AgTiF$_{6}$ (C2, no. 5) by r2SCAN -> volume 14.2 Å³/atom; vs experimental value: AgTiF6 (P-1): volume 14.10 Å³/atom (diffraction)
Ti$_{3}$Ga (I4/mmm, no. 139) by r2SCAN -> volume 16.3 Å³/atom; vs experimental value: Ti3Ga (P63/mmc): volume 16.54 Å³/atom (diffraction)